Compound & Space group & System & Theory & Result & experiment \\
\hline
orthorhombic RbYOTe & Pmm2 & - & PET-OMat-S+D3(BJ) (machine-learned potential) & volume 33 Å³/atom & - \\
orthorhombic YBO3 & Pnma & at 3 GPa & PET-OMat-S (machine-learned potential) & volume 11 Å³/atom & YBO3 (Cmcm) at ambient pressure: volume = 10.89 Å³/atom (diffraction) \\
tetragonal ScGaAlN3 & I4mm & -3% biaxial strain in the (001) plane, other dimensions held & HSE & calculated band gap 1.8 eV & - \\
trigonal YScAlN3 & P3m1 & - & r²SCAN & volume 11 Å³/atom & - \\
L12 VPt3 & - & - & MEAM (force field) & volume 14 Å³/atom & volume = 14.49 Å³/atom (diffraction) \\
hexagonal MoB2 & P6_3/mmc & - & GGA-PBEsol & density of states within about 0.2 eV of the Fermi level 0.205 states/eV per atom & - \\
orthorhombic ReSSe & Imm2 & - & PBE+D3(BJ) & density of states within about 0.4 eV of the Fermi level 0.557 states/eV per atom; spin polarisation near the Fermi level 12.61 %; largest spin moment on one atom 0.472 μB & - \\
trigonal TiS2 & P-3m1 & - & LDA & density of states within about 0.2 eV of the Fermi level 0.222 states/eV per atom; mean Fermi velocity 3.934 10⁵ m/s & - \\
trigonal SnSi5Ge6 & P3m1 & -1.5% biaxial strain in the (0001) plane & r²SCAN & volume 22 Å³/atom & - \\
rhombohedral InGa4As2Sb3 & R3m & - & PET-OMat-S (machine-learned potential) & elastic constant C44 25.17 GPa & - \\
tetragonal MnFe2Pt9 & P4/mmm & - & GGA-PBE & density of states within about 0.4 eV of the Fermi level 0.937 states/eV per atom; spin polarisation near the Fermi level -20.67 %; largest spin moment on one atom 3.807 μB & - \\
monoclinic Ca3Al2N4 & C2/c & -2% uniaxial strain along [001] & HSE06@PBE & calculated band gap 3.9 eV & - \\
Ba2MnVO6 & P4/mmm & - & GGA-PBEsol & bulk modulus 168 GPa & - \\
trigonal Al2InGa3As6 & P31m & +1.6% biaxial strain in the (0001) plane, other dimensions held & GGA-PBEsol & calculated band gap 0.2 eV & - \\
Sc5AlN6 & P31m & - & HSE03 & calculated band gap 1.6 eV & - \\
face-centered cubic Au & - & +1.6% biaxial strain in the (001) plane & PET-OMAD-S (machine-learned potential) & energy relative to the unstrained cell 1.402 meV/atom; mean in-plane stress, positive in tension 0.855 GPa & - \\